r²SCAN gives N substituting for O (site 3 of 4) in CuGaW2O8 (P2) (12.5% N) a lattice constant a of 4.615 Å, a lattice constant b of 5.830 Å, a lattice constant c of 4.876 Å, a mean distance from the doped site to its 3 nearest neighbours of 1.905 Å and a change in volume per atom of 1.944 %.
MACE-MPA-0 (machine-learned potential) gives MgNi2P (Pnma) a volume of 13.0 Å³ per atom.
PBEsol predicts that MgGeN2 (P3m1) (remark: without LO-TO splitting) has a top optical phonon of 832 cm⁻¹.
PBEsol gives a neutral Zr-on-Ti antisite in HfZrTiN3 (P3m1) (24-atom cell, from the pure elements) a defect formation energy of 0.06 eV.
HSE06 predicts that neutral Va_O in a sheet of H2MnO2 (35-atom simulation cell) (remark: not the ground state) has a calculated widest gap near the Fermi level of 1.748 eV, a calculated gap between filled and empty levels of 1.748 eV, a net spin moment of the cell of 35 μB and a largest spin moment on one atom of 4.598 μB.
r2SCAN+D3(BJ) gives BiSbSeTe2 (Pm) an energy of formation of -0.25 eV per atom.
revPBE predicts that rhombohedral MnCo3Si4 (R3) has a net moment of 0.22 μB per atom.
In experiments on bulk CuGaSSe (I-42d), the optical gap is 1.92 eV (absorption). LDA gives monoclinic CuGaSSe (010) (Cc) (slab thickness = 7.8 Å) a calculated smallest direct gap of 1.095 eV.
rSCAN gives rhombohedral InBi2GaO6 (R3) (remark: doubtful: it includes the strain energy of another functional's geometry) an energy of formation of -1.62 eV per atom.
Measurements on MoSi2 (I4/mmm) find a work function of 4.5 eV. WC gives α-MoSi2 (001) (I4/mmm) (slab thickness = 11.8 Å) a work function of 4.49 eV.
PBE gives the (11-20) surface of CdZnSSe (P3m1) (8.2 Å film) a mean distance to the nearest neighbour of 2.411 Å, a distance between the film's outermost nuclei of 6.991 Å and a shortest distance between two atoms of 2.295 Å.
PBEsol gives rhombohedral SnGe (11-20) (R-3m) (film thickness: 6.6 Å, termination: H) a calculated smallest direct gap of 0.812 eV.
Experiment gives bulk GaN (wurtzite, P63mc) a band gap of 3.51 eV (2 K). HSE06@PBE gives wurtzite GaN (10-10) (P63mc) (slab thickness = 5.6 Å) a calculated band gap of 2.94 eV.
PET-OMAD-S (machine-learned potential) gives hexagonal NbMoN2 (11-20) (P-6m2) (slab thickness = 4.3 Å) a surface energy of 2.51 J/m².
PBEsol predicts that monoclinic Sn2SiGeO8 (Pm) has a density of 6.217 g/cm³, a mean distance to the nearest neighbour of 1.901 Å, a lattice constant a of 4.506 Å, a lattice constant b of 3.016 Å, a lattice constant c of 9.163 Å and a β of the conventional cell of 90.47 °.
PBE gives GeSi2C2Sn (Cm) an energy of formation of 0.33 eV per atom.